First-principles data

compound	symmetry	system	theory	remark	result	observed
Xe	Im-3m	at 4 GPa	HSE06+D3	-	calculated electronic band gap 7.62 eV	Xe (solid, Fm-3m) at ambient pressure: band gap 9.33 eV
Li₂AlH₅	P4/mmm	-	SevenNet-l3i5 (machine-learned potential)	-	average volume per atom 9.7 A^3/atom	-
C8H6Te2	P21/c	-	PBEsol+D3(BJ)	doubtful	directional harmonic mean hole mass ⟨1/m_h*⟩⁻¹ 1.747 m_e	-
PbCdSn₂Se₄	I4/mmm	-	r2SCAN meta-GGA	-	enthalpy of formation -0.52 eV/atom	-
Cd₃ZnSSe₃	P3m1	-	WC	-	average volume per atom 25.8 A^3/atom	-
Rb2LaReN4	I-4	-	HSE06 hybrid DFT	-	average volume per atom 21.8 A^3/atom	-
Ga₄NP₂As	P3m1	P3m1 order with 20% unlike pairs	HSE06 hybrid DFT	-	calculated electronic band gap 0.00 eV	-
CaTiGe₂O₇	C2	+1% biaxial strain in the (001) plane	HSE06 hybrid DFT	-	calculated electronic band gap 4.94 eV	-
MoSnS₂Te₂	P-3m1	-	r²SCAN+rVV10	doubtful: the cell's symmetry or starting geometry may have kept it from a lower structure	density 6.280 g/cm³; average nearest-neighbour interatomic distance 2.824 angstrom; a 3.224 angstrom; length of lattice vector c 15.68 angstrom; average distance from the Mo site to its 6 nearest neighbors 2.424 angstrom	-
Sn₂Te₃	R-3m	-1.5% biaxial strain in the (0001) plane	r²SCAN+rVV10	doubtful: it relaxed to a cell whose proportions differ from the given one's by over 8%	average volume per atom 32.2 A^3/atom	-
EuRh₂	Fd-3m	-1.2% biaxial strain in the (001) plane	DFT (PBEsol)	-	average volume per atom 17.4 A^3/atom	unstrained EuRh2 (Fd-3m): volume 17.73 Å³/atom (diffraction)
TiSi4C5	R3m	-	r2SCAN meta-GGA	-	a 3.125 angstrom; length of lattice vector c 38.58 angstrom; density 3.362 g/cm³; average nearest-neighbour interatomic distance 1.899 angstrom; shortest bond length from Si to its first coordination sphere 1.859 angstrom; maximum first-shell Si–neighbour separation r_max 1.915 angstrom	-